Computed values

GaAl7As8 [P3m1]; PET-OMAD-S (machine-learned potential); cell volume per atom: 22.9 Å³ per atom
ordered Hg0.125Zn0.875S0.875Se0.125 [P3m1]; rMS-RPBEl; calculated band gap: 0.57 eV
CdPbO3 [R-3]; hybrid DFT (HSE06); calculated band gap: 1.26 eV
rock-salt ZnO [Fm-3m], -0.5% uniaxial deformation along [001]; DFT (r2SCAN); cell volume per atom: 9.7 Å³ per atom [experiment: unstrained ZnO (P63mc): volume 11.90 Å³/atom (293 K, diffraction)]
GaIn2P3 [Imm2]; DFT (PBEsol) (remark: without LO-TO splitting); highest optical phonon frequency at Γ: 360 cm-1
NaLi2BiI6 [R3], (0001) in-plane biaxial strain of +3%; DFT (PBEsol); energy difference ΔE with respect to the unstrained lattice: 5.296 meV/atom; average in-plane stress (tensile positive): 0.788 GPa
GaNbO4 [F-43m], +1.5% uniaxial strain along [110], other dimensions held; DFT (PBEsol) (remark: without LO-TO splitting); highest optical phonon frequency at Γ: 991 cm-1
VPtTe4 [P-3m1]; DFT (PBEsol) (remark: doubtful: it includes the strain energy of another functional's geometry); ΔH_f: -0.29 eV per atom
CuHg2BS4 [I-4], +1.5% strain along the [100] axis, no transverse cell relaxation; PET-OMat-S (machine-learned potential); energy difference ΔE with respect to the unstrained lattice: 1.335 meV/atom; longitudinal stress in uniaxial tension (+) or compression (−): 1.421 GPa
ordered In2.5Ga0.5P2Bi [P3m1]; PET-MAD-S 1.6 (machine-learned potential); cell volume per atom: 28.5 Å³ per atom
HfTiGe [Ima2]; DFT (r2SCAN); cell volume per atom: 17.7 Å³ per atom
MgTi3N [Pm-3m]; PBEsol+SOC; calculated band gap: 0.00 eV
TiCoAl5 [P4/mmm]; EAM (force field) (remark: doubtful: it relaxed to a cell whose proportions differ from the given one's by over 8%); cell volume per atom: 17.2 Å³ per atom
RePt8 [I4/mmm]; GFN1-xTB (tight binding); wavenumber of the lowest-lying optical phonon at the Brillouin zone centre (negative if imaginary): -55.53 cm-1
AgBiOSe [P4/nmm]; mBJ; calculated E_g^dir: 1.347 eV
InGa5Se5S [Cm], 4 GPa; r²SCAN+D3(BJ); lattice parameter a: 15.37 Å; unit-cell edge length b: 3.698 Å; cell length c: 11.44 Å; mass per unit volume: 5.467 g cm⁻³; mean NN distance: 2.399 Å; shortest Se nearest-neighbour distance: 2.415 Å
AgFeSb [P4/nmm]; HISS; average DOS within approximately ±0.2 eV of the Fermi level: 0.228 states/eV per atom; spin polarization ratio near the Fermi energy: 18.00 %; largest local spin magnetic moment μ_spin: 3.198 Bohr magnetons
Mg5CdTe6 [P31m]; DFT (r2SCAN); mass per unit volume: 4.062 g cm⁻³; mean NN distance: 2.801 Å; lattice parameter a: 7.940 Å; cell length c: 7.484 Å; ⟨d_NN⟩ (Mg site, 4-fold coordination): 2.800 Å
BaRhSiO6 [P312]; SevenNet-l3i5 (machine-learned potential); G_H: 34.85 GPa; E_VRH: 93.58 GPa; elastic tensor component C11: 177.3 GPa; elastic tensor component C12: 101.4 GPa; elastic tensor component C13: 62.17 GPa; elastic tensor component C33: 119.7 GPa
Ba2SnO4 [Pbam]; DFT (r2SCAN); calculated E_g^dir: 3.059 eV
chalcopyrite ZnGeP2 [I-42d], (110) in-plane biaxial strain of +1%; LDA (VWN); calculated band gap: 1.03 eV [experiment: unstrained ZnGeP2 (chalcopyrite, I-42d): band gap 2.2 eV (0 K, direct)]
ordered Mg0.25Cd0.75S0.5Se0.5 [Fmm2]; MACE-MPA-0+D3(BJ) (machine-learned potential); ΔH_f: -0.81 eV per atom
CoGa [R-3m]; DFT (r2SCAN); lattice parameter a: 4.020 Å; cell length c: 4.929 Å; mass per unit volume: 9.289 g cm⁻³; mean NN distance: 2.462 Å; average distance between Ga and its 8 nearest neighbours: 2.463 Å
Ag2Sc2S3Se [C2]; DFT (PBEsol); effective mass of electrons: 0.84 m_e
Ag2ZnGeSeTe3 [Cm]; DFT (PBEsol); wavenumber of the lowest-lying optical phonon at the Brillouin zone centre (negative if imaginary): 32.06 cm-1
GaAlSTe2 [Cc]; hybrid DFT (HSE06); calculated band gap: 2.74 eV
Pb2SiO4 [I4/mmm]; LDA (VWN); calculated band gap: 1.10 eV
SrPd2SiAs [I4mm]; SevenNet-0 (machine-learned potential); compression modulus: 96 GPa
Li4Rh4PbSi3 [I4mm]; DFT (LDA) (remark: doubtful: it includes the strain energy of another functional's geometry); ΔH_f: -0.57 eV per atom
RaPdF6 [R-3m]; DFT (PBEsol); wavenumber of the lowest-lying optical phonon at the Brillouin zone centre (negative if imaginary): -34.71 cm-1
La4Au3Ge [Pmm2]; MACE-MPA-0 (machine-learned potential); cell volume per atom: 28.1 Å³ per atom
MgAl2SnO6 [R3], (0001) in-plane biaxial strain of +0.5%; HSE06+BSE; n at 589 nm including e–h interaction: 1.913